DFT results

PBEsol+D3(BJ) gives monoclinic In₂S₂Se (space group C2) (remark: doubtful: it includes the strain energy of another functional's geometry) a heat of formation of -0.64 eV atom⁻¹. GGA-PBE gives the (11-20) surface of rhombohedral InScO₃ (space group R3c) (8.2 Å thick) an ionization energy of 6.55 eV. WC predicts that monoclinic AlGaHfMoO₈ (space group Cm) (remark: doubtful) has a me* of 2.05 m₀. HSE06@PBE gives cubic calcium hydride fluoride (space group F-43m) a computed energy band gap of 6.21 eV. PBE+D2 predicts that a two-dimensional crystal of rhombohedral Sb₂SeTe₂ (space group R-3m) (3 layers thick) (remark: doubtful) has an ionization energy of 4.54 eV. GGA-PBEsol predicts that the (10-10) surface of rhombohedral ScGaN₂ (space group R-3m) (4.5 Å thick) has an average nearest-neighbor distance ⟨dNN⟩ of 1.929 angstrom, a film thickness (nucleus to nucleus) of 4.419 angstrom and a shortest interatomic contact of 1.755 angstrom. optB86b-vdW predicts that neutral lithium in an interstitial position in trigonal YScN₂ (space group P3m1) (36-atom supercell) has a computed occupied-unoccupied gap of 0.000 eV. GGA-PBEsol predicts that the (11-20) surface of hexagonal ScAuSi (space group P-6m2) (4.2 Å thick) has a computed energy band gap of 0.00 eV. PET-OMat-S+D3(BJ) (machine-learned potential) gives a two-dimensional crystal of monoclinic HfSSe (space group C2/m) (3 layers thick) a cleavage energy of 0.42 J m-2. GGA-PBE predicts that gallium incorporated on the cadmium sublattice in α-cadmium(II) sulfate (space group Pmn2₁) (1 in every 4 substituted) (remark: doubtful) has a net magnetic moment of the simulation cell (spin only) of 0.333 μB and a largest on-site spin moment of 0.155 μB. MS2 gives tetragonal AlIn₂GaAs₄ (space group P-42m) a computed energy band gap of 0.71 eV. GGA-PBEsol gives neutral hydrogen in an interstitial position in alpha-diplatinum silicide (supercell of 24 atoms, under platinum-rich conditions) a defect formation enthalpy ΔHf of 1.17 eV. HSE predicts that the (11-20) surface of Ge5Si (space group P3m1) (4.0 Å film, hydrogen-capped) has a computed energy band gap of 2.63 eV. PBEsol+SOC predicts that the (0001) surface of 4H-Au (space group P63/mmc) (16.8 Å film) has a density of states within about 0.2 eV of the Fermi energy of 0.320 states/eV per atom. PBE+SOC predicts that germanium incorporated on the silicon sublattice (next to 2 Hf, 6 Si, 1 Ti and 3 W) in orthorhombic TiW₂HfSi₄ (space group Pmm2) (x_Ge = 25%) (remark: doubtful: the cells may differ in a second way, such as a distortion that only some of them made, so their differences needn't come from the stated change) has a density of states within about 0.4 eV of the Fermi energy of 0.545 states/eV per atom. PBE+D3(BJ) gives a sheet of 3R-WS2 (space group R3m) (2 layers) a cleavage energy of 0.57 J m-2. RPBE gives the (110) surface of cubic ZnPb (space group Pm-3m) (15.5 Å thick) a density of states within about 0.2 eV of the Fermi energy of 0.500 states/eV per atom. GGA-PBEsol predicts that a (11-20) film of GeTe (about 10 Å thick) has an a-axis lattice constant of 4.228 angstrom, a b of 5.929 angstrom, an average nearest-neighbor distance ⟨dNN⟩ of 2.722 angstrom and a z_max − z_min of the atomic positions of 8.253 angstrom. r2SCAN+D3(BJ) gives monoclinic Al₂PCl₂Br (space group P2/m) a computed widest band gap in the vicinity of the Fermi level of 2.310 eV and a computed occupied-unoccupied gap of 2.310 eV. GGA-PBEsol predicts that the neutral oxygen vacancy (next to 2 Sn and 1 Ti) in orthorhombic TiSnO₄ (space group Pmn2₁) (24-atom supercell) has a computed widest band gap in the vicinity of the Fermi level of 1.097 eV and a computed occupied-unoccupied gap of 1.097 eV. r2SCAN+rVV10+SOC predicts that orthorhombic indium(I) iodide (space group Cmcm) has an average volume per atom of 36.0 A^3/atom. Experimentally, it has a volume of 37.20 Å³/atom (diffraction). LDA+SOC gives selenium incorporated on the tellurium sublattice (next to 1 La and 4 Lu) in a sheet of LuLaTe₆ (doped with 16.7% selenium, biaxially strained in-plane by +2.4%) a work function Φ of 5.33 eV. GGA-PBEsol predicts that the (100) surface of tetragonal Ga₄AlP₅ (space group I-4m2) (7.7 Å thick) has a conduction band minimum below the vacuum level of 4.29 eV. HSE predicts that rhombohedral NaLiNb₂O₆ (space group R3) has a computed energy band gap of 4.57 eV. MACE-MPA-0 (machine-learned potential) predicts that monoclinic Mg₆CdZnO₈ (space group P2/m) has a heat of formation of -2.42 eV atom⁻¹. GGA-PBE predicts that the (010) surface of monoclinic BaGa₂As₂ (space group P2₁/c) (10.1 Å thick) has an ionization energy of 4.02 eV. DFT-LDA gives the (11-20) surface of rhombohedral Li₂ZrMoO₆ (space group R-3) (5.1 Å thick) an average nearest-neighbor distance ⟨dNN⟩ of 1.807 angstrom, a film thickness (nucleus to nucleus) of 6.094 angstrom and a shortest interatomic contact of 1.724 angstrom. PET-OMAD-S (machine-learned potential) gives ZnTe (space group F-43m) a heat of formation of -0.40 eV atom⁻¹. In the lab, it shows a formation enthalpy of -120 kJ/mol (zincblende (B3), 298 K). r2SCAN+D3(BJ) gives monoclinic Sb₆SSe₄Te₄ (space group Cm) an a-axis lattice constant of 7.150 angstrom, a b of 12.37 angstrom and a c-axis length of 10.25 angstrom. revPBE predicts that a (110) surface slab of zinc(II) selenide (thickness ~8 Å, Te replacing the outermost Se atoms) has a conduction band minimum below the vacuum level of 3.13 eV. PBE+D3(BJ) gives a two-dimensional crystal of monoclinic NbWN₂I₂ (space group Cm) (2 layers thick) a density of states within about 0.2 eV of the Fermi energy of 0.402 states/eV per atom. r²SCAN predicts that the (11-20) surface of GaAl3As3Bi (space group R3m) (4.1 Å film) has an ionization energy of 5.50 eV.